Calculated properties

cubic Ir3 Rh1 (Pm-3m) by HSE (remark: doubtful) -> average v_F 6.898 10⁵ m/s
tetragonal Ru5 Si4 Ta1 (P4/mmm), (110) face, thickness t = 6.2 Å by r²SCAN -> mean distance to the closest neighbouring atom 2.508 Å, film thickness measured between the outermost atomic centers 4.596 Å, minimum atomic pair distance r_min 2.451 Å
rhombohedral Mg1 N2 V1 (R-3m), (10-10) face, thickness t = 4.2 Å by r²SCAN+D3(BJ)-ATM -> N(E) within ~0.2 eV of E_F 0.256 states/eV per atom, spin polarisation near the Fermi level 99.14 %, highest spin moment of any atom 1.077 μB
orthorhombic Hg1 Se1 (Cmc21) by DFT-LDA -> volume per atom 28.1 Å³/atom [experimental value: Hg1 Se1 (F-43m): volume = 28.15 Å³/atom (diffraction)]